Simulation summary

CN₂NbTi₂ (I4/mmm, #139)
functional: PBEsol
formation energy per atom: -1.45 eV atom⁻¹

ordered In₀.₅Al₀.₅P (P4̄m2, #115)
functional: GLLB-SC
electron effective mass: 0.37 mₑ

rock-salt LaSb
functional: r2SCAN
volume: 35.3 Å³ per atom
experimental value: volume = 34.17 Å³/atom (diffraction)

BaAlSiH (P3m1), -2.4% uniaxial strain along [0001]
functional: PBEsol
lattice parameter a: 4.318 Å
c lattice constant: 4.960 Å
density ρ: 4.010 g cm⁻³
mean nearest-neighbour (NN) spacing: 2.140 Å
shortest Si nearest-neighbour distance: 2.518 Å
distance from silicon to the furthest atom in its first coordination sphere: 2.518 Å
experimental value: unstrained BaAlSiH (P3m1): a = 4.309 Å (powder)

Al₃As₂P (I4̄m2, #119)
functional: LDA
remark: without LO-TO splitting
highest-frequency Γ mode without LO–TO splitting: 430 cm^-1

CaCuS₂ (P4/mmm, #123)
functional: SevenNet-l3i5 (machine-learned potential)
formation energy per atom: -1.00 eV atom⁻¹

rock-salt BTi
functional: optB88-vdW
bulk modulus B: 173 GPa

fluorite-type F₂Pb
functional: LDA
volume: 16.3 Å³ per atom
experimental value: volume = 18.02 Å³/atom (diffraction)

rock-salt CaO (Fm-3m), -0.8% uniaxial strain along [111]
functional: GW (G0W0@PBE)
calculated minimum direct band gap: 6.371 eV
experimental value: unstrained CaO (NaCl structure, Fm-3m): smallest direct gap = 6.88 eV (2 K, at X)

β1-AlCu₃ (Fm3̄m, #225), +2.4% biaxial strain parallel to (001)
functional: EAM (force field)
lowest zone-centre optic mode frequency (negative when imaginary): 171.6 cm^-1

MoSi2-type PdTi₂, +1.5% biaxial (001) strain at constant perpendicular cell length
functional: MACE-MPA-0 (machine-learned potential)
energy difference ΔE with respect to the unstrained lattice: 6.810 meV atom⁻¹
average in-plane stress (tensile positive): 4.356 GPa

Al₂Re (P6₃/mmc, #194)
functional: LDA
volume: 15.8 Å³ per atom

ordered AlP₀.₅As₀.₅ (P4̄m2, #115), +1% biaxial strain parallel to (001)
functional: PBEsol
lattice parameter a: 3.980 Å
c lattice constant: 5.512 Å
density ρ: 3.040 g cm⁻³
mean nearest-neighbour (NN) spacing: 2.407 Å
shortest As nearest-neighbour distance: 2.449 Å
distance from arsenic to the furthest atom in its first coordination sphere: 2.449 Å

AgAl₃ (I4/mmm, #139), lattice fixed to that of CuAl₃
functional: PBEsol
mean nearest-neighbour (NN) spacing: 2.756 Å
average Ag-site bond length (12 nearest neighbors): 2.756 Å

alpha-N₂SZr₂
functional: HSE03
calculated VBM–CBM gap: 1.26 eV
experimental value: N2SZr2 (P63/mmc): optical gap = 2.9 eV (film, nanostructure, 99 nm, ellipsometry)

TaNbC2 (P-6m2)
functional: PBEsol
remark: doubtful
bulk resistivity at room temperature: 78.8 micro-ohm cm

β-brass (CuZn), +1% biaxial strain parallel to (111)
functional: MACE-MPA-0 (machine-learned potential)
volume: 13.2 Å³ per atom
experimental value: unstrained CuZn (Pm-3m): volume = 12.77 Å³/atom (diffraction)

CuGa₂Ir (P4/mmm, #123)
functional: PBEsol
remark: without LO-TO splitting
highest-frequency Γ mode without LO–TO splitting: 231 cm^-1

hexagonal Na₃Sb (P6₃/mmc, #194)
functional: PBE
calculated minimum direct band gap: 0.388 eV
experimental value: band gap = 1.1 eV (hexagonal, n-type photocathode)

GaBP2 (P-4m2)
functional: PBEsol
direction-averaged lattice contribution to the thermal conductivity at 300 K: 76.79 W/(m·K)
lattice thermal conductivity perpendicular to the c axis at 300 K: 86.21 W/(m·K)
c-axis lattice thermal conductivity at 300 K: 57.96 W/(m·K)
orientation-averaged phonon thermal conductivity at 300 K for isotopically pure material: 84.16 W/(m·K)

ordered Mg₀.₅Cd₀.₅Te (P4̄m2, #115)
functional: PBEsol
elastic Debye temperature θ_D: 168.2 K

As₂BGa (R3m, #160), uniaxial strain ε = +3% along [0001]
functional: r2SCAN
volume: 18.5 Å³ per atom

antifluorite Li₂Se
functional: LDA
calculated VBM–CBM gap: 2.75 eV

fcc Re
functional: EAM (force field)
structural energy difference ΔE relative to the hcp phase: 18.13 meV atom⁻¹